CuAg3Zn2Sn2S8 (P1) by r2SCAN (remark: doubtful: the gap is so narrow that the bands may be inverted) => reciprocal of the direction-averaged inverse hole effective mass 0.378 m_e
intermetallic PtPd4Cu4 (I4/mmm, No. 139) by HSE06 (remark: doubtful: it includes the strain energy of another functional's geometry) => formation energy per atom -0.2 eV/atom
manganous sulfide (MnS) (I-4m2, No. 119), chlorine atom occupying a sulfur lattice site (ClS), 1 out of 16 by PBEsol (remark: doubtful) => net spin magnetisation per cell 0.001 μB, maximum local spin moment 3.822 μB
Mo3TiSTe7 (Pm, No. 6), neutral tellurium vacancy (VTe) (site 7 of 7), 24-atom supercell by rVV10 => density of states N(E) averaged over approximately EF ± 0.4 eV 0.586 states/eV per atom
fluorite-type Sn2Pt (Fm-3m, No. 225), chromium atom occupying a platinum lattice site (CrPt), 1 out of 8 by HISS => density of states N(E) averaged over approximately EF ± 0.4 eV 0.234 states/eV per atom, net spin magnetisation per cell 3.633 μB, maximum local spin moment 3.857 μB
intermetallic Au3Ag (Cmmm, No. 65) by HISS => calculated band-gap energy 0.0 eV
scandium manganese sulfide (Sc2MnS4) (C2/m, No. 12), chlorine atom occupying a sulfur lattice site (ClS) (4-fold site), 1 out of 16 by LDA (remark: doubtful: it includes the strain energy of another functional's geometry) => energy of substitution -0.5 eV
intermetallic LaYRhCu (110) surface (F-43m, No. 216), slab thickness = 9.9 Å by r2SCAN => surface formation energy 0.9 J/m²
intermetallic TiSn2 (010) surface (Fddd, No. 70), slab thickness = 7.3 Å by GAM (remark: doubtful: it includes the strain energy of another functional's geometry) => surface formation energy 1.1 J/m²
Mg2GeSi2O8 (001) surface (C2/m, No. 12), slab thickness = 7.6 Å by MACE-MPA-0 (machine-learned potential) => surface formation energy 1.2 J/m²
K2H2MnOF5 (P2_1/m, No. 11), sulfur atom occupying an oxygen lattice site (SO), 1 out of 4 by PBEsol+DMFT (remark: not the ground state) => long-time d-shell moment in the paramagnet (maximum over sites) 3.920 μB, maximum equal-time d-shell moment 3.969 μB
yttrium platinum selenide (Y5PtSe4) (I4/mmm, No. 139), (100) face, slab thickness = 4.0 Å by HSE06 => calculated band-gap energy 0.0 eV
nickel silicide (Ni2Si3) (P6_3/mmc, No. 194), cobalt atom occupying a nickel lattice site (CoNi), 1 out of 12 by r2SCAN => energy of substitution 0.1 eV
ruthenium monoboride (RuB) (Immm, No. 71), (010) face, slab thickness = 12.3 Å by vdW-DF3-opt2 => WF 5.7 eV
PbBa2B6O12 (R-3, No. 148), rubidium atom occupying a barium lattice site (RbBa), 1 out of 4 by HISS => calculated largest energy gap near the Fermi level 3.899 eV, calculated ε(lowest unoccupied) − ε(highest occupied) 1.453 eV, net spin magnetisation per cell 1 μB, maximum local spin moment 0.264 μB
Mg6Ir2Rh (P-3m1), (0001) surface, 8.4 Å film by r2SCAN => average nearest-neighbor distance 2.638 Å, film thickness measured between the outermost atomic centers 7.083 Å, shortest interatomic distance 2.512 Å
TeSe2, bismuth atom occupying a tellurium lattice site (BiTe) in a sheet, 1 out of 12 by PBEsol => electron affinity 4.8 eV
yttrium zinc silicide (Y3Zn2Si4) (C2/m, No. 12), (001) face, slab thickness = 15.7 Å by r²SCAN+D3(BJ) => surface formation energy 1.4 J/m²
Ti3AuH3 (Pm-3n), Sb substituting for Au, 1 in 4 by PET-MAD-S 1.6 (machine-learned potential) => energy of substitution -0.3 eV
Pb2ZrSnO6 (R3) by MACE-MPA-0 (machine-learned potential) => polycrystalline transverse sound velocity 2.517 km/s, Debye temperature (elastic) 342.1 K
Ti3AgTe6 (R-3) by PBEsol => density of states N(E) averaged over approximately EF ± 0.2 eV 0.620 states/eV per atom
molybdenum ruthenium cobalt silicide (Mo3RuCo2Si3) (P3m1, No. 156) by MACE-MPA-0 (machine-learned potential) => lowest ω_opt(Γ) (< 0 if imaginary) 49.23 1/cm
Hf3SSeTe4 (P3m1), neutral Te vacancy (site 3 of 4), 36-atom cell by r²SCAN+rVV10 => density of states N(E) averaged over approximately EF ± 0.4 eV 0.263 states/eV per atom
face-centered cubic platinum (311) surface, slab thickness = 5.9 Å by PBEsol => WF 6.0 eV [experiment: Pt (fcc, Fm-3m): work function 5.5 eV (polycrystal)]
ordered Hf0.5Zr1.5C (P-3m1, No. 164), phosphorus atom occupying a carbon lattice site (PC) (next to 6 Zr), 1 out of 12 by SG4 (remark: doubtful: it includes the strain energy of another functional's geometry) => energy of substitution -0.3 eV
ordered In0.2Al0.8N (Imm2, No. 44) by HSE06 => calculated largest energy gap near the Fermi level 3.408 eV, calculated ε(lowest unoccupied) − ε(highest occupied) 3.408 eV [experiment: In0.2Al0.8N (alloy, P63mc): band gap 4.44 eV (film, in the basal plane, 300 K, spectroscopic ellipsometry)]
ordered HfPtSe2.5Te1.5 (Pm, No. 6), neutral tellurium vacancy (VTe) (site 3 of 3), 24-atom supercell, referenced to the pure elements by r²SCAN+D3(BJ) => defect formation energy 1.8 eV
intermetallic Ir2Ga (P2/m, No. 10) by r2SCAN => lattice constant a 4.628 Å, length of lattice vector b 2.805 Å, c 6.569 Å
Cu2Cr3SbS8 (R-3m), neutral S interstitial, 28-atom cell by PBEsol+DMFT => long-time d-shell moment in the paramagnet (maximum over sites) 3.029 μB, maximum equal-time d-shell moment 3.271 μB
intermetallic Ta10CuPd (P-1, No. 2) by r²SCAN+SOC => density of states N(E) averaged over approximately EF ± 0.4 eV 0.796 states/eV per atom, ΔE_mix vs. C2/m Ta5Cu and C2/m Ta5Pd 5.370 meV atom⁻¹
MgAg2Cu (I4/mmm), (100) surface, 4.0 Å film by PBEsol => surface formation energy 1.1 J/m²
Sn3NbS7Se (P3m1, No. 156), bismuth atom occupying a tin lattice site (BiSn) (site 3 of 3), 1 out of 9 by r²SCAN+SOC => density of states N(E) averaged over approximately EF ± 0.4 eV 0.229 states/eV per atom